According to HISS+SOC, Pt₂AgGa in P4/mmm, No. 123 has a density of states within about 0.2 eV of the Fermi level of 0.177 states/eV per atom and a mean Fermi velocity of 12.38 10⁵ m/s.
At the r²SCAN+D3(BJ) level, ZrTi₂S₃Se₃ in P3m1, No. 156 shows a volume of 21.7 Å³ per atom.
According to r²SCAN, Na₅BrI₄ in I4/mmm, No. 139 has a volume of 32.4 Å³ per atom.
According to GGA-PBEsol, Ti₃InO in Pm3̄m, No. 221 has a net magnetic moment of 0.26 μB per atom.
At the HSE level, SrScAg₂ in P4/mmm, No. 123 (remark: doubtful: the average over energy may be far from the value at the Fermi level itself, and can even change the other way) shows a density of states within about 0.2 eV of the Fermi level of 0.714 states/eV per atom.
At the HSE level, ScAuC2 in Amm2 shows a lowest optical phonon at the zone centre (negative if imaginary) of 72.60 cm⁻¹.
According to r²SCAN+rVV10, Tl₃TeI in C2/m, No. 12 has a mean distance from the I site to its 5 nearest neighbours of 3.542 Å.
At the HSE level, Ba₂SrIn₂ in P3̄m1, No. 164 shows a density of states within about 0.2 eV of the Fermi level of 0.473 states/eV per atom, a shear modulus (Hill average) of 7.40 GPa, a Young's modulus (Hill average) of 19.35 GPa, an elastic constant C11 of 26.42 GPa, an elastic constant C12 of 16.64 GPa and an elastic constant C13 of 7.37 GPa.
At the HSE level, C₂GeSi₉ in P3m1, No. 156 shows a volume of 16.9 Å³ per atom.
According to GGA-PBEsol, PdAuAgSn in I4̄m2, No. 119 has an elastic constant C44 of 50.16 GPa.
Experimentally, ZrO2 (cubic, Fm-3m) has a thermal conductivity of 2 W/(m K) (ceramic). Experimentally, ZrO2 (phase not stated) has a thermal conductivity of 0.0195 W/(cm K), or 1.95 W/(m K) (ceramic, 298 K) and a thermal conductivity of 0.0209 W/(cm K). At the r²SCAN level, rutile-type ZrO2 in P42/mnm shows a mean lattice thermal conductivity at 300 K of 18.36 W/(m K), a lattice thermal conductivity across the c axis at 300 K of 16.57 W/(m K), a lattice thermal conductivity along the c axis at 300 K of 21.94 W/(m K) and a mean lattice thermal conductivity at 300 K with a single isotope of each element of 18.63 W/(m K).
At the PET-OMat-S (machine-learned potential) level, BaCaAsBr in R-3m shows a lowest optical phonon at the zone centre (negative if imaginary) of 37.22 cm⁻¹, a mean lattice thermal conductivity at 300 K of 0.689 W/(m K), a lattice thermal conductivity across the c axis at 300 K of 0.816 W/(m K), a lattice thermal conductivity along the c axis at 300 K of 0.435 W/(m K) and a mean lattice thermal conductivity at 300 K with a single isotope of each element of 0.691 W/(m K).
At the HSE level, Au₃NbSe₂STe in Cm, No. 8 shows a mean distance from Se to its 4 nearest neighbours of 2.580 Å and a mean distance from S to its 4 nearest neighbours of 2.461 Å.
At the optPBE-vdW level, CdZnAl₂In₂O₈ in Cm, No. 8 shows an energy of mixing from CdZnIn4O8 and CdZnAl4O8 in the R3m structure of 72.60 meV/atom.
According to vdW-DF-C09, CaLaAuCu in F-43m has a volume of 22.8 Å³ per atom.
When unstrained AlAsO4 (P3121) is measured, the volume is 13.68 Å³/atom (diffraction). At the GGA-PBEsol level, alpha-AlAsO₄ (-0.75% isotropic strain within the (0001) plane) shows a volume of 13.7 Å³ per atom.